Calculated properties

Formula & Symmetry & Theory & Remark & Result & measured \\
\hline
tetragonal KAcSn₂O₆ (potassium actinium tin oxide) & #121 & HSE06 & - & calculated minimum direct energy gap 3.24 eV & - \\
monoclinic Li₂ZrS₃ (lithium zirconium sulfide) & #12 & PBE & - & E_f -1.52 eV per atom & - \\
tetragonal TlCu₂VS₄ (thallium copper vanadium sulfide) & #111 & r2SCAN & - & calculated density 3.89 g/cm3; E_hull (compound itself excluded from the hull) 19 meV/atom; E_coh 4.00 eV per atom & - \\
tetragonal LiErO₂ (lithium erbium oxide) & #140 & r2SCAN & 4f moments left out & magnetization M 0.00 μB per atom & - \\
C14 TiZn₂ & #194 & r2SCAN & - & atomic volume 14.8 Å³ per atom & volume = 15.19 Å³/atom (diffraction) \\
GeO & R3m & r2SCAN+rVV10 & - & magnetization M 0.00 μB per atom & - \\
orthorhombic NaFeF₄ (sodium iron fluoride) & #18 & r2SCAN+U & - & calculated density 3.42 g/cm3; E_hull (compound itself excluded from the hull) 28 meV/atom & NaFeF4 (NaNbO2F2 type, P21/c): density = 3.28 g/cm³ (single crystal, measured density) \\
rhombohedral NiSnO₃ (nickel tin oxide) & #148 & r2SCAN & - & maximum local magnetic moment 1.66 Bohr magnetons; magnetisation μ0M 0.00 T; ferromagnetic stabilization energy relative to the lowest competing magnetic order -4 meV per magnetic atom & - \\
tetragonal La₂Ir₂In intermetallic & #127 & r2SCAN & - & E_f -0.71 eV per atom & - \\
tetragonal Ca₆Co₉Ni₄Pb intermetallic & #140 & r2SCAN & - & atomic volume 18.4 Å³ per atom & - \\
tetragonal Na₉Sm₆NbO₁₆ (sodium samarium niobium oxide) & #111 & HSE06 & 4f levels left out & calculated electronic band gap 5.29 eV & - \\
rhombohedral BeMnO₃ (beryllium manganese oxide) & #167 & PBE & - & magnetization M 0.00 μB per atom & - \\